Calculated properties

- MgCu2SiS3Se (space group Cm): HISS+SOC (remark: without LO-TO splitting) highest zone-center phonon 527 cm⁻¹
- Al4In2P5Sb (space group P3m1): PET-OMAD-S (machine-learned potential) shear modulus (Hill average) 32.60 GPa, Young's modulus (Hill average) 84.65 GPa, elastic constant C11 117.8 GPa, elastic constant C12 49.25 GPa, elastic constant C13 39.95 GPa, elastic constant C33 135.6 GPa
- gold silicide (Au3Si) (space group Cmmm): BEEF-vdW (remark: doubtful: it relaxed to a cell whose proportions differ from the given one's by over 8%) formation energy 0.2 eV per atom
- copper silicide (Cu4Si) (space group I4/m), uniaxially strained by +0.75% along [001]: HISS volume 12 Å³ per atom
- strontium rhodium iridium germanide (SrRhIrGe2) (space group I-4m2): DFT-r2SCAN resistivity from phonons at 300 K (in the basal plane) 23.64 μΩ cm, resistivity from phonons at 300 K (along c) 10.91 μΩ cm, electron-phonon coupling constant λ 0.222, electrons' mean free path at 300 K 13.69 nm
- CsBrF2 (space group R-3m): PET-MAD-S 1.6 (machine-learned potential) formation energy -2.0 eV per atom
- intermetallic Pt2CuAl (space group I4/mmm): DFT-PBEsol density of states within about 0.2 eV of the Fermi level 0.245 states/eV per atom, mean Fermi velocity 9.490 10⁵ m/s, shear modulus (Hill average) 82.23 GPa, Young's modulus (Hill average) 219.6 GPa, energy relative to the P4/mmm structure -3.86 meV/atom, Poisson's ratio (Hill average) 0.335
- intermetallic TaNiCu2 (space group P4/mmm): DFT-HSE06 volume 13 Å³ per atom
- InTlSeCl6 (space group I-4), uniaxially strained by -1.6% along [001]: DD-RSH-CAM calculated smallest direct gap 3.775 eV
- magnesium lutetium hafnium oxide (MgLu2HfO6) (space group R3): DFT-PBEsol (remark: without LO-TO splitting) highest zone-center phonon 660 cm⁻¹
- Te3SeO8 (space group Pm): r2SCAN+D3(BJ) (remark: doubtful: the cell and its end members may not have kept one structure) energy of mixing from SeO2 and TeO2 in the Pmc21 structure 1.630 meV/atom
- magnesium copper boride (MgCu2B2) (space group I4/mmm): DFT-r2SCAN resistivity from phonons at 300 K (in the basal plane) 16.92 μΩ cm, resistivity from phonons at 300 K (along c) 13.80 μΩ cm, electron-phonon coupling constant λ 0.520, electrons' mean free path at 300 K 8.463 nm
- full-Heusler AlFe2Ta (space group Fm-3m): DFT-HSE06 calculated band gap 1.8 eV
- tantalum niobium phosphide (TaNb2P3) (space group I41md): mBEEF volume 16 Å³ per atom
- zirconium niobium nitride (Zr3Nb3N4) (space group R32): DFT-PBEsol phonon-limited resistivity at 300 K 105 μΩ cm
- rubidium auride (space group P-6m2): DFT-HSE06 volume 45 Å³ per atom; vs experiment: RbAu (Pm-3m): volume 34.64 Å³/atom (diffraction)